Computed values

AlIn2P3 (P3m1), lattice fixed to that of In2AlAs3 | r2SCAN | theoretical band gap 1.05 eV
rock-salt barium sulfide, lattice fixed to that of BaSe | AM05 | theoretical band gap 2.24 eV [expt.: unstrained BaS (NaCl structure, Fm-3m): band gap 3.81 eV (2 K, indirect, X-Gamma)]
Al3GaZnMgO8 (R3m), +1.6% (0001) biaxial strain, out-of-plane dimension fixed | PBEsol | theoretical band gap 3.64 eV
rock-salt zinc oxide, biaxially strained by -0.8% in the (001) plane | PBE+D3(BJ) | theoretical band gap 0.78 eV [expt.: unstrained ZnO (wurtzite, P63mc): band gap 3.37 eV (bulk)]
BeS2 (Cccm), +4.5% biaxial strain in the (001) plane, other dimensions held | PBEsol | theoretical band gap 0.91 eV
Si5GeN8 (Pm), -2.4% biaxial strain in the (100) plane, other dimensions held | GFN1-xTB (tight binding) | theoretical band gap 4.47 eV
MoTi (Cmmm), -2.4% uniaxial deformation along [010] | PBEsol+SOC | theoretical band gap 0.00 eV
BiSb3Te6 (R3m), biaxially strained by -4.5% in the (0001) plane | r2SCAN+rVV10 | theoretical band gap 0.00 eV [expt.: unstrained BiSb3Te6 (alloy, R-3m): band gap 0.17 eV (FTIR absorption edge)]
NbGaS2Se2 (P3m1) | PBE | theoretical band gap 0.00 eV
Sr2GaTaO6 (strontium gallium tantalate) (I4/m), biaxially strained by -1% in the (001) plane | LDA | theoretical band gap 4.03 eV
CdSiO3 (cadmium metasilicate) (C2/m), lattice fixed to that of HgSiO3 | HSE06@PBE | theoretical band gap 3.53 eV [expt.: unstrained CdSiO3 (P21/c): band gap 5.1 eV (powder, 10 K, synchrotron UV-VUV luminescence excitation edge)]
thortveitite-type Mg2As2O7 (C2/m), -3% biaxial strain in the (010) plane | PBE0@PBE | theoretical band gap 5.95 eV
cubic STO, biaxially strained by -1.5% in the (111) plane | GLLB-SC | theoretical band gap 3.93 eV [expt.: unstrained SrTiO3 (cubic perovskite, Pm-3m): band gap 3.2 eV]
HfZrO4 (HZO) (P-4m2) | r2SCAN | theoretical band gap 4.86 eV
YLaGeI2 (R3m), biaxially strained by +3% in the (0001) plane | HSE06 | theoretical band gap 0.88 eV
Cd3B2Ge3C2 (P-6m2), at 3 GPa | SCAN | theoretical band gap 0.00 eV
VTaLi2O6 (R3) | PBE | theoretical band gap 2.42 eV
BiSrS2F, 2D sheet | HSE06@PBE | theoretical band gap 1.15 eV
Sr2AlTaO6 (strontium aluminum tantalate) (P4/mmm) | HSE06@PBE | theoretical band gap 2.98 eV
Ta3NbSi4 (Pmmm), at 5 GPa | revTPSS | theoretical band gap 0.00 eV
Ga3AlO6 (Cm), biaxially strained by +2% in the (010) plane | PBE0@PBE | theoretical band gap 4.92 eV [expt.: Al0.5Ga1.5O3 (alloy, monoclinic beta, C2/m): band gap 5.15 eV (film, XPS energy loss onset)]
KAs (P2_12_12_1), at 3 GPa | HSE06@PBE | theoretical band gap 1.49 eV
WSTe (P-6m2) | TPSS | theoretical band gap 0.00 eV
Ti6Hf2CN3 (C2/m), -4.5% uniaxial deformation along [100] | PBEsol | theoretical band gap 0.00 eV
GaCuBaP2 (I-4m2), shear strain of +2.25% between the [100] and [001] directions | PBE+D4 | theoretical band gap 0.00 eV
NaKO (F-43m) | HSE06 | theoretical band gap 2.98 eV
MoNbCN (Pm), on the lattice of TaNbCN | PBE | theoretical band gap 0.00 eV
RbSnBr3 (rubidium tin bromide) (Pm-3m) | PBE0 | theoretical band gap 2.14 eV
Sr2ZnWO6 (P21/c) | HSE06@PBE | theoretical band gap 4.99 eV
InBN2 (P-3m1) | HSE06 | theoretical band gap 0.00 eV
BiSbTe3 (R3m) | HSEsol | theoretical band gap 0.28 eV
Ga4Te2SeS (P3m1), biaxially strained by -2.4% in the (0001) plane | PBEsol0 | theoretical band gap 1.64 eV